Simulation summary

VCr₂N₃ in No. 187
functional: SevenNet-0 (machine-learned potential)
isotropic shear modulus μ (Hill approximation): 103.7 GPa
Young's modulus E in the Hill approximation: 283.7 GPa
single-crystal elastic constant C11: 449.5 GPa
single-crystal elastic constant C12: 304.9 GPa
single-crystal elastic constant C13: 235.4 GPa
single-crystal elastic constant C33: 844.1 GPa

CdHgZnS₃ in No. 156, -3.6% biaxial strain in the (0001) plane
functional: DFT (PBEsol)
a: 3.871 Å
c-axis lattice parameter: 10.23 Å
calculated density: 5.938 g/cm^3
average distance from each atom to its closest neighbor: 2.396 Å
shortest Cd–neighbor distance in the first coordination shell: 2.480 Å
longest Cd–neighbour distance in the first coordination sphere: 2.498 Å

LiAgF₂ in No. 166, -1% uniaxial strain along [1-100]
functional: PBE0@PBE
theoretical bandgap: 3.9 eV

SnBiBr in No. 156
functional: PBE+D3(BJ)
formation enthalpy: -0.2 eV per atom

Hg2SSe in P3m1
functional: Stillinger-Weber (force field)
average volume per atom: 27 Å³ per atom

ScPb₂TaS₆ in No. 225
functional: DFT (LDA)
remark: doubtful: it includes the strain energy of another functional's geometry
formation enthalpy: -1.0 eV per atom

WMoS4 in P-6m2, +2% biaxial strain in the (0001) plane
functional: PET-OMat-S+D3(BJ) (machine-learned potential)
average volume per atom: 18 Å³ per atom

TaNbN2 in P3m1
functional: LAK
DOS near EF (about ±0.4 eV): 0.153 states/eV per atom

ordered GaAs₀.₇₅P₀.₂₅ in No. 8, -3% biaxial strain in the (001) plane, other dimensions held
functional: PBE+D3+SOC
theoretical bandgap: 0.8 eV
observed: GaAs0.75P0.25 (alloy, F-43m): band gap 1.72 eV (film, photoluminescence)

PbSiCl₆ in No. 149, +1.5% shear strain between [11-20] and [0001]
functional: PBEsol+D3
remark: doubtful
electron band mass: 1.61 m0

Zn2PbGeO6 in R3
functional: MACE-MPA-0 (machine-learned potential)
isotropic shear modulus μ (Hill approximation): 64.66 GPa
Young's modulus E in the Hill approximation: 171.5 GPa
single-crystal elastic constant C11: 279.4 GPa
single-crystal elastic constant C12: 137.6 GPa
single-crystal elastic constant C13: 108.9 GPa
single-crystal elastic constant C33: 225.7 GPa

TaWSi4 in C2/m, -1.2% biaxial strain in the (010) plane
functional: DFT (PBE)
a: 8.549 Å
unit cell dimension b: 3.284 Å
c-axis lattice parameter: 6.438 Å
calculated density: 9.458 g/cm^3
average distance from each atom to its closest neighbor: 2.636 Å
shortest Si–neighbor distance in the first coordination shell: 2.630 Å